First-principles data

hexagonal gallium nitride [P6₃mc] by DFT (r2SCAN) (remark: a coarse k-mesh leaves it low) → electronic dielectric constant 5.4 [observed: GaN (wurtzite, P63mc): electronic permittivity 5.35 (high-frequency)]
hexagonal aluminum nitride [P6₃mc] by DFT (r2SCAN) (remark: a coarse k-mesh leaves it low) → electronic dielectric constant 4.2 [observed: AlN (zinc blende, F-43m): electronic permittivity 4.2]
ZnTe [F-43m] by DFT (r2SCAN) (remark: a coarse k-mesh leaves it low) → electronic dielectric constant 7.6 [observed: electronic permittivity 7.28]
Bi2Te3 [R-3m] by DFT (r2SCAN) (remark: a coarse k-mesh leaves it low) → electronic dielectric constant 22.7 [observed: Bi2Te3 (phase not stated): electronic permittivity 85 (in the basal plane, 15 K, infrared reflectance)]
cubic barium stannate [Pm3̄m] by DFT (r2SCAN) (remark: a coarse k-mesh leaves it low) → electronic dielectric constant 4.3 [observed: electronic permittivity 3.39 (cubic perovskite, single crystal, melt-grown, ellipsometry)]
Ga2AsP [P-4m2] by DFT (r2SCAN) (remark: a coarse k-mesh leaves it low) → electronic dielectric constant 10.0
HgCdTe2 [P-4m2] by DFT (r2SCAN) (remark: a coarse k-mesh leaves it low) → electronic dielectric constant 10.2
tetragonal silver aluminum telluride [I4̄2d] by DFT (r2SCAN) (remark: a coarse k-mesh leaves it low) → electronic dielectric constant 7.3
tetragonal ordered In₀.₅Ga₀.₅As [P4̄m2] by DFT (r2SCAN) (remark: a coarse k-mesh leaves it low) → electronic dielectric constant 11.9
tetragonal copper aluminum disulfide [I4̄2d] by DFT (r2SCAN) (remark: a coarse k-mesh leaves it low) → electronic dielectric constant 6.0